DFT results

DFT-r2SCAN predicts that Y5ScFe12Os6B12 in R-3m has a magnetic moment of 0.00 μB per atom.

DFT-r2SCAN predicts that TbInSiO5 in P2_12_12_1 (remark: 4f moments left out) has a magnetic moment of 0.00 μB per atom.

DFT-r2SCAN gives In3O4 in C2/m a calculated smallest valence-to-conduction band separation at the same k-point of 1.68 eV.

DFT-r2SCAN gives Ni5PdO8 in Pmmm a calculated density of 6.17 g cm⁻³, a ΔE vs. competing phases of 43 meV atom⁻¹ and an atomization energy per atom of 4.57 eV atom⁻¹.

r2SCAN+U gives Ca4NiO5 in R-3m a calculated energy band gap of 3.76 eV.

DFT-r2SCAN gives FePdAs2Se2 in P2_1 an elastic shear modulus of 85 GPa and a modulus of elasticity of 208 GPa.

r2SCAN+U predicts that Fe21Ga7O40 in P1 has a bulk modulus K of 183 GPa.

an optimally tuned hybrid with spin-orbit coupling predicts that RbPO3 in P2_1/c has a calculated energy band gap of 9.46 eV.

r2SCAN+rVV10 predicts that Sr2Hf3S8 in C2/m has a calculated density of 4.90 g cm⁻³, a ΔE vs. competing phases of 33 meV atom⁻¹ and an atomization energy per atom of 5.75 eV atom⁻¹.

DFT-HSE06 predicts that Al2GeS in I-42d has a calculated energy band gap of 1.77 eV.

DFT-r2SCAN predicts that Li2C2O4·8H2O in P-1 has a volume per atom of 7.4 A^3/atom.

derived from G₀W₀@HSE06 predicts that GaTe3Cl4 in P1 (start: HSE06) has an Eg(G0W0) − Eg(HSE06) of 0.99 eV.

DFT-r2SCAN predicts that Li5Ca3GeN5 in P1 has a magnetic moment of 0.00 μB per atom.

r2SCAN+rVV10 gives SrMo6Se6 in P-3 a formation energy per atom of -0.81 eV atom⁻¹.

DFT-r2SCAN gives WRu in P6_3/mmc (ISPIN = 1) a formation energy per atom of 0.09 eV atom⁻¹.

DFT-HSE06 gives Al5Ta2V3O14N2 in P1 (remark: the magnetic order is undecided) a magnetic moment of 0.08 μB per atom.

DFT-r2SCAN gives Gd3RuO6 in P2_1/c a volume per atom of 13.2 A^3/atom.

r2SCAN+U gives HfV4O6 in C2/m a formation energy per atom of -2.55 eV atom⁻¹.

DFT-r2SCAN gives a LiHfMnH6(1 1 1) slab in F-43m (ISPIN = 1) (remark: may be polar) a surface energy of 1.40 J m-2.

r2SCAN+rVV10 predicts that Cu3AlAs2 in P31m has a magnetic moment of 0.00 μB per atom.

DFT-r2SCAN gives FeAlGe2 in Cmmm a calculated density of 6.04 g cm⁻³, a ΔE vs. competing phases of 95 meV atom⁻¹, an atomization energy per atom of 4.03 eV atom⁻¹ and a DOS at the Fermi level of 0.30 per eV per atom.

DFT-r2SCAN gives BaSrLaMnSiHF4 in R3m a calculated density of 4.69 g cm⁻³, a ΔE vs. competing phases of 125 meV atom⁻¹ and an atomization energy per atom of 4.84 eV atom⁻¹.

DFT-r2SCAN gives Mn2Pd in Pmma a magnetic moment of 0.00 μB per atom.

r2SCAN+U gives CuBe2O3 in P4_2/mmc a calculated density of 4.45 g cm⁻³ and a ΔE vs. competing phases of 29 meV atom⁻¹.

DFT-r2SCAN gives Y5In3 in P6_3/mcm a formation energy per atom of -0.54 eV atom⁻¹.

r2SCAN+rVV10 predicts that Sc2OsCd in P4/mmm has a magnetic moment of 0.00 μB per atom.

DFT-r2SCAN gives MnGa3As4 in P-43m a calculated density of 5.10 g cm⁻³, a ΔE vs. competing phases of 105 meV atom⁻¹, an atomization energy per atom of 3.25 eV atom⁻¹ and a DOS at the Fermi level of 0.30 per eV per atom.

r2SCAN+rVV10 predicts that Pt2SeO5 in P3m1 has a volume per atom of 13.8 A^3/atom.

DFT-r2SCAN predicts that spinel ZnAl2Se4 has a calculated smallest valence-to-conduction band separation at the same k-point of 2.19 eV. Measurements on ZnAl2Se4 (I-4) find a band gap of 3.52 eV (at 13 K, by optical spectroscopy, on a single crystal).

r2SCAN+U gives Ti3O5 in Cmc21 a calculated density of 3.92 g cm⁻³ and a ΔE vs. competing phases of -11 meV atom⁻¹. Experiment gives Ti3O5 (monoclinic, C2/m) a density of 4.24 g/cm³ (X-ray density).

r2SCANh gives NaSbO3 in Pm-3m a formation energy per atom of -1.67 eV atom⁻¹.

r2SCAN+rVV10 predicts that TaIr in Pmma has a calculated density of 19.72 g cm⁻³, an atomization energy per atom of 8.61 eV atom⁻¹ and a DOS at the Fermi level of 0.698 per eV per atom.